Calculated properties

Ni7Pd (space group Fm-3m) was studied in MACE-MPA-0 (machine-learned potential), where its compression modulus equals 207 GPa.
Within PBE+D3(BJ), ordered SnS1.5Se0.5 (space group P3m1) is found to have an a-axis length of 3.708 Å, a c-axis lattice parameter of 11.78 Å, a crystal density of 4.883 g cm⁻³, an avg. NN distance r_NN of 2.612 Å, a minimum first-shell distance around Se of 2.689 Å and a d_max from Se to its first coordination shell of 2.689 Å.
Within DFT-HSE06, a 2D slab of Bi2MnTe4 is found to have a calculated E_gap of 1.35 eV.
Within HSE06@PBE, tetragonal GaAgS2 (-1% biaxial strain in the (001) plane) is found to have a calculated E_gap of 2.14 eV. As measured, unstrained GaAgS2 (I-42d) has a band gap of 2.73 eV (direct).
Within PBE+U, Al2Co3Eu (space group P6/mmm) is found to have an a-axis length of 9.137 Å and a c-axis lattice parameter of 3.879 Å.
Within PBE+D3(BJ), MgCaNH (space group I41md) is found to have a V/N of 13.0 A^3/atom.
Within DFT (LDA), ordered In0.5Sc0.5N (space group P3m1) (P3m1 order with 38% unlike pairs) is found to have a formation energy per atom of -1.05 eV atom⁻¹.
Within GW (G₀W₀@PBE), AlGa2N3 (space group Cc) (-1.5% uniaxial strain along [100]) is found to have a calculated E_gap of 3.82 eV. In the lab, AlGa2N3 (alloy, P63mc) shows a band gap of 4.09 eV (film, photoluminescence peak).
Within PET-MAD-S 1.6 (machine-learned potential), LaN (space group Fm-3m) (on the lattice of LaO) is found to have a Voigt–Reuss–Hill shear modulus of 83.75 GPa, an isotropic Young's modulus in the Voigt–Reuss–Hill (VRH) scheme of 214.9 GPa, a stiffness matrix element C11 of 317.1 GPa, a stiffness matrix element C12 of 89.16 GPa, a stiffness matrix element C44 of 68.02 GPa and a VRH Poisson's ratio of 0.283.
Within GFN1-xTB (tight binding), famatinite-type Ga0.75Al0.25As (+1.5% biaxial strain in the (100) plane) is found to have a V/N of 23.8 A^3/atom.
Within HSE06@PBE, InSbSe2Te (space group R3m) (-1% biaxial strain in the (0001) plane) (remark: doubtful: the step to a band edge, which was taken from another method's bands, may not hold here) is found to have a calculated smallest direct gap of 0.468 eV.
Within DFT-PBEsol, ordered Zr0.5Ti0.5O2 (space group Pmn21) (+1.6% biaxial strain in the (010) plane) is found to have a d_max from Ti to its first coordination shell of 2.025 Å and a (010) out-of-plane strain of -1.782 %.
Within CHGNet 0.3.0 (machine-learned potential), a 2D slab of SnSSe (-0.75% uniaxial strain in its plane, at right angles to a shortest lattice vector) is found to have an energy difference ΔE with respect to the unstrained lattice of 0.164 meV/atom and an in-plane uniaxial stress (+ tensile, − compressive) of -0.145 N/m.
Within PBE+U, EuOs2C2 (space group Fddd) is found to have a V/N of 14.5 A^3/atom.
Within DFT-PBEsol, SnGeSi2O8 (space group P1) (-1.2% biaxial strain in the (001) plane) is found to have an a-axis length of 4.977 Å, a b-axis length of 4.980 Å, a c-axis lattice parameter of 7.324 Å, a crystal density of 3.435 g cm⁻³, an avg. NN distance r_NN of 1.685 Å and a minimum first-shell distance around O of 1.620 Å.
A sheet of SnPtSe4 (+1% biaxial strain in its plane) was studied in DFT-r2SCAN, where its lowest Γ-point phonon frequency excluding acoustic modes (imaginary reported as negative) equals 83.28 1/cm.
Within MACE-MPA-0 (machine-learned potential), rock-salt HfC (space group Fm-3m) is found to have a V/N of 12.6 A^3/atom.
Ta2InLuO8 (space group P2) (+1.5% biaxial strain in the (001) plane) was studied in DFT (LDA) (remark: doubtful), where its hole effective mass m_h* harmonically averaged over directions equals 1.524 m0.
Within DFT-PBEsol, ordered Sn0.25Si0.75O2 (space group C2/m) (at 6 GPa) is found to have a hole effective mass m_h* harmonically averaged over directions of 1.281 m0.
Within DFT-PBEsol, MnGeO3 (space group R3c) is found to have a largest local spin magnetic moment μ_spin of 4.364 Bohr magnetons. Measurements on MnGeO3 (orthorhombic, Pbca) find an ordered moment of 4.37 μB (for Mn, 1.1 K, Mn I site).
Ga2AsBi (space group P3m1) (-1% uniaxial strain along [1-100]) was studied in SevenNet-0 (machine-learned potential), where its energy difference ΔE with respect to the unstrained lattice equals 0.313 meV/atom and its σ_uniaxial (tensile > 0) equals -0.357 GPa.
Within DFT (LDA), Pt2InP (space group Pmn21) (+1% uniaxial strain along [001]) is found to have a density of states within about 0.2 eV of the Fermi energy of 0.304 states/eV per atom.
MoWGeSi3 (space group Amm2) (-2.25% uniaxial strain along [010]) was studied in CHGNet 0.3.0 (machine-learned potential), where its V/N equals 14.0 A^3/atom.
ordered TiSe0.5Te1.5 (space group P21/m) was studied in DFT-r2SCAN, where its density of states within about 0.4 eV of the Fermi energy equals 0.425 states/eV per atom.